Simulation summary

Ga2InBSb4 (Pm)
functional: MACE-MPA-0 (machine-learned potential)
elastic Debye temperature θ_D: 208.5 K

Zn2AgK3Se4 (Cm)
functional: r²SCAN+rVV10+SOC
theoretical direct gap E_g,dir: 1.826 eV

InCaCsBr2Cl4 (C2)
functional: GGA-PBEsol
remark: doubtful
reciprocal of the direction-averaged inverse hole effective mass: 6.737 m_0

V3Se (Pm-3n), in the Nb3Se lattice
functional: HSE03
lowest optical phonon frequency at Γ (imaginary shown as negative): -217.1 1/cm

B2 NiMn (Pm-3m)
functional: GGA-PBEsol
volume per atom: 11.8 A^3/atom
measured: volume = 13.23 Å³/atom (diffraction)

CaB2TiO6 (R-3c)
functional: GGA-PBEsol
bulk modulus B_0: 127 GPa

Ir2SbAsSe2 (P21)
functional: GGA-PBEsol
volume per atom: 18.6 A^3/atom

VCrBa2SO5 (I4mm)
functional: HSE
remark: not the ground state
reciprocal of the direction-averaged inverse hole effective mass: 0.602 m_0
maximum site-projected spin moment: 2.705 μB

NaInS2 (P-3m1)
functional: GGA-PBEsol
formation energy per atom: -0.91 eV atom⁻¹

InZn3Ba (I4mm)
functional: GGA-PBEsol
formation energy per atom: -0.22 eV atom⁻¹

Rh2NiTi3 (P4/mmm)
functional: GGA-PBEsol
density of states N(E) averaged over approximately E_F ± 0.2 eV: 1.254 states/eV per atom
Voigt–Reuss–Hill shear modulus: 47.58 GPa
polycrystalline Young's modulus (Hill): 132.2 GPa
second-order elastic constant C11: 248.7 GPa
second-order elastic constant C12: 160.7 GPa
second-order elastic constant C13: 181.2 GPa

In2S (Cmcm), -3% (001) biaxial strain
functional: GGA-PBEsol
remark: doubtful
strain energy: 20.01 meV/atom